## ScCaSe₂ (P4/mmm, #123)
revTPSS results
formation energy: -1.85 eV per atom

## Sn2AsTe (R-3m)
DFT (r2SCAN) results
lowest Γ-point phonon frequency excluding acoustic modes (imaginary reported as negative): 19.74 1/cm

## Ag3CuIn2 (Pm)
r2SCAN+SOC results
formation energy: -0.01 eV per atom

## AlLi₂O₂F (P3̄m1, #164)
DFT (PBEsol) results
CBM effective mass: 0.56 m₀

## SnMg₆S₈ (Fm3̄m, #225)
PET-MAD-S 1.6 (machine-learned potential) results
polycrystalline P-wave velocity: 6.509 km/s
transverse acoustic velocity vT in polycrystalline form: 3.896 km/s
θD from the mean sound velocity: 481.5 K

## Cd₂PbRb₂Se₄ (C2/m, #12), +3% uniaxial strain along [010], other dimensions held
rVV10 results
calculated band gap Eg: 1.03 eV

## zinc metavanadate (ZnV₂O₆) (Amm2, #38)
r2SCAN+D3(BJ)-ATM results
calculated band gap Eg: 1.94 eV
measured: ZnV2O6 (C2/m): band gap = 2.09 eV (powder, diffuse reflectance)

## RbK₃Ge₂As₄ (Cm, #8), -1% uniaxial strain along [100]
DD-r2SCANH results
calculated minimum direct energy gap: 2.154 eV